MoNbN₂ [No. 174] by SevenNet-l3i5 (machine-learned potential) → lowest optical phonon at the zone centre (negative if imaginary) 72.68 cm⁻¹
2H-SiC [P63mc], -0.5% uniaxial strain along [0001] by DFT-LDA → lowest optical phonon at the zone centre (negative if imaginary) 264.3 cm⁻¹
Sb₂Te₃ [No. 166], (0001)-plane biaxial strain: -4.5%, cell clamped out of plane by DFT-LDA → lowest optical phonon at the zone centre (negative if imaginary) 59.44 cm⁻¹
Ge2SSe [R-3m] by GGA-PBEsol → lowest optical phonon at the zone centre (negative if imaginary) -68.27 cm⁻¹
CrMnPBi [No. 156] by PET-OMat-S (machine-learned potential) → lowest optical phonon at the zone centre (negative if imaginary) 89.78 cm⁻¹
cubic BaF₂ by GGA-PBEsol → lowest optical phonon at the zone centre (negative if imaginary) 182.8 cm⁻¹, mean electronic relative permittivity 2.404, long-wavelength refractive index (mean over directions) 1.551, birefringence (extraordinary less ordinary index) 0.000 [lab value: electronic permittivity = 2.12 (295 K, infrared reflectivity), refractive index = 1.474 (CaF2 structure, at 589 nm)]
Al2NP [P3m1] by PET-OMAD-S (machine-learned potential) → lowest optical phonon at the zone centre (negative if imaginary) 27.11 cm⁻¹
antiperovskite InLa₃N [No. 221], -2% biaxial strain parallel to (001) by r2SCAN meta-GGA → lowest optical phonon at the zone centre (negative if imaginary) 78.87 cm⁻¹
TaLi₂SbO₆ [No. 148] by GGA-PBEsol → lowest optical phonon at the zone centre (negative if imaginary) -64.29 cm⁻¹
wurtzite InP, +1% biaxial strain parallel to (0001) by GGA-PBEsol → lowest optical phonon at the zone centre (negative if imaginary) 50.76 cm⁻¹
PtSe₂ [No. 164], lattice fixed to that of PtS₂ by r2SCAN+rVV10 (remark: doubtful: it relaxed to a cell whose proportions differ from the given one's by over 8%) → lowest optical phonon at the zone centre (negative if imaginary) 183.6 cm⁻¹
ZnCdSSe [No. 156], -1% biaxial strain parallel to (0001) by PET-OMat-S (machine-learned potential) → lowest optical phonon at the zone centre (negative if imaginary) 46.59 cm⁻¹
MoWS₂Se₂, 2D form, uniaxial Δa/a0 = +3.2% at fixed transverse dimensions, with a the shortest lattice vector by GFN1-xTB (tight binding) → lowest optical phonon at the zone centre (negative if imaginary) 93.63 cm⁻¹
GaSc₅Y₂N₈ [No. 21] by PET-OMat-S (machine-learned potential) → lowest optical phonon at the zone centre (negative if imaginary) -69.48 cm⁻¹
AlPS₄ [No. 23], +2.4% biaxial strain parallel to (001) by DFT-LDA (remark: doubtful: it relaxed to a cell whose proportions differ from the given one's by over 8%) → lowest optical phonon at the zone centre (negative if imaginary) 72.34 cm⁻¹
GaBN₂ [No. 160], pressure: 20 GPa by PET-OMat-S (machine-learned potential) → lowest optical phonon at the zone centre (negative if imaginary) 259.6 cm⁻¹